Task: estimate the r2SCAN meta-GGA result for a neutral Pd vacancy defect (VPd) (next to 2 Mg, 8 Pd and 2 Pt) in Mg2 Pd8 Pt3 [P-1] (vs. pure elements, 26 atoms/cell).
Answer: formation enthalpy 1.2 eV

Q: What does DFT (PBEsol) give for a neutral Al vacancy defect (VAl) (site 2 of 2) in Al2 N4 Sn1 Zn1 [Pm] (32-site supercell) (remark: doubtful: the moment doesn't fit the electron count, so bands are partly filled on this k-mesh)?
A: The calculated largest energy gap near the Fermi level is 0.949 eV and the calculated energy gap between occupied and unoccupied states is 0.000 eV.

Task: estimate the r2SCAN meta-GGA result for the (11-20) surface of O3-NaTiS2 [R-3m] (6.9 Å film).
Answer: work function Φ 3.7 eV

Q: What does r2SCAN meta-GGA give for V3 W1 [P4/mmm]?
A: The lattice parameter a is 4.283 angstrom and the cell parameter along the c axis is 3.033 angstrom.

Q: What does r2SCAN meta-GGA give for the (11-20) facet of Al4 Ir1 Ni2 Rh1 [R-3m] (slab thickness = 10.4 Å)?
A: The γ_surf is 1.6 J m-2.

Q: What does PBE0 give for Cl4 H1 Na5 [I4/mmm]?
A: The calculated largest energy gap near the Fermi level is 5.483 eV and the calculated energy gap between occupied and unoccupied states is 5.483 eV.

Q: What does DFT (PBEsol) give for the (10-11) surface of RhCo4 [R-3m] (6.6 Å film)?
A: The average DOS within approximately ±0.2 eV of the Fermi level is 1.291 states/eV per atom, the spin polarization P close to the Fermi level is -50.25 % and the maximum local spin moment is 1.931 μ_B.

Q: What does DFT (PBEsol) give for Rh3Ga2Al2 [R-3m]?
A: The average DOS within approximately ±0.2 eV of the Fermi level is 0.476 states/eV per atom, the Voigt–Reuss–Hill shear modulus is 47.56 GPa, the Young's modulus (Voigt–Reuss–Hill average) is 130.6 GPa, the C11 is 277.9 GPa, the C12 is 125.4 GPa and the C13 is 111.7 GPa.

Q: What does r2SCAN meta-GGA give for a neutral Ag-on-Pd antisite (site 2 of 4) in PtPd9Ag2 [P4/mmm] (24-atom cell) (remark: doubtful: the cell, or its vacuum, may be too small for this result)?
A: The mean radial shift ⟨Δr⟩ of the defect's first neighbours (negative if inward) is 0.010 angstrom.

Task: estimate the DFT (PBEsol) result for a neutral Ti vacancy defect (VTi) (site 3 of 3) in C4 Ta3 Ti5 [R3m] (24-site supercell) (remark: doubtful: the average over energy may be far from the value at the Fermi level itself, and can even change the other way).
Answer: average DOS within approximately ±0.4 eV of the Fermi level 0.601 states/eV per atom

Task: estimate the DFT (PBEsol) result for La2O3 [R-3c].
Answer: volume 17 Å^3/atom
In experiments on La2O3 (Ia-3), the volume is 18.62 Å³/atom (diffraction).

Q: What does HSE06 hybrid DFT give for the (101) facet of Bi2 Ti1 [I4/mcm] (slab thickness = 4.5 Å)?
A: The average DOS within approximately ±0.2 eV of the Fermi level is 0.415 states/eV per atom.

Task: estimate the r2SCAN+D3(BJ) result for neutral C in an interstitial position (C_i) in Ca2 Ga4 Pt3 Rh1 [P-4m2] (30-site supercell).
Answer: average DOS within approximately ±0.4 eV of the Fermi level 0.429 states/eV per atom

Task: estimate the r2SCAN meta-GGA result for Al1 Ru4 Ti3 [Pmmm].
Answer: lattice parameter a 3.057 angstrom, unit-cell parameter b 4.290 angstrom and cell parameter along the c axis 8.613 angstrom

Q: What does HSE03+SOC give for Hg1 Tl1 [Pm-3m]?
A: The average DOS within approximately ±0.2 eV of the Fermi level is 0.529 states/eV per atom and the average Fermi velocity is 10.73 10⁵ m/s.

Q: What does DFT (PBEsol) give for the (100) facet of Rh4 Sb1 Zn3 [I4/mmm] (slab thickness = 8.6 Å)?
A: The γ_surf is 1.7 J m-2.

Task: estimate the r2SCAN+D3(BJ) result for Al2InGaSe2S2 [Cm] (remark: doubtful).
Answer: cell parameter along the c axis 10.48 angstrom

Task: estimate the r2SCAN meta-GGA result for the (010) facet of Ag2 Al1 [P2_1/m] (slab thickness = 7.5 Å).
Answer: average nearest-neighbor distance 2.673 angstrom, extent of the slab's atomic coordinates along the surface normal 5.928 angstrom and minimum atomic pair distance r_min 2.616 angstrom

Task: estimate the PBEsol+DMFT result for Al1 Co1 Cu1 Ni1 [Pmmm].
Answer: largest long-lived d-shell local moment in the paramagnetic state 0.482 μ_B, max. d-shell μ_inst 1.433 μ_B and quasi-particle mass in units of the bare band mass 1.734

Q: What does r2SCAN+D3(BJ) give for a sheet of KSnFBr2 [P21/m] (2 layers)?
A: The conduction-band effective mass is 0.54 mₑ.

Q: What does r2SCAN meta-GGA give for Pd3In2S2 [R-3m]?
A: The lattice parameter a is 5.797 angstrom and the cell parameter along the c axis is 13.66 angstrom.

Q: What does EAM (force field) give for Ag4 Au3 [Immm]?
A: The Voigt–Reuss–Hill shear modulus is 34.33 GPa, the Young's modulus (Voigt–Reuss–Hill average) is 94.58 GPa, the Hill-averaged Poisson ratio is 0.378, the polycrystalline longitudinal sound velocity is 3.474 km/s, the polycrystalline shear wave velocity is 1.541 km/s and the θD from the mean sound velocity is 202.2 K.

Task: estimate the PET-OMat-S (machine-learned potential) result for a neutral Te-on-Ga antisite in Ga2Te5 [C2/m] (35-atom cell, Te-rich) (remark: doubtful: it includes the strain energy of another functional's geometry).
Answer: formation enthalpy 0.9 eV

Task: estimate the HSE06 hybrid DFT result for Li1 Na1 Se2 Zn1 [C2/m].
Answer: calculated E_gap 2.8 eV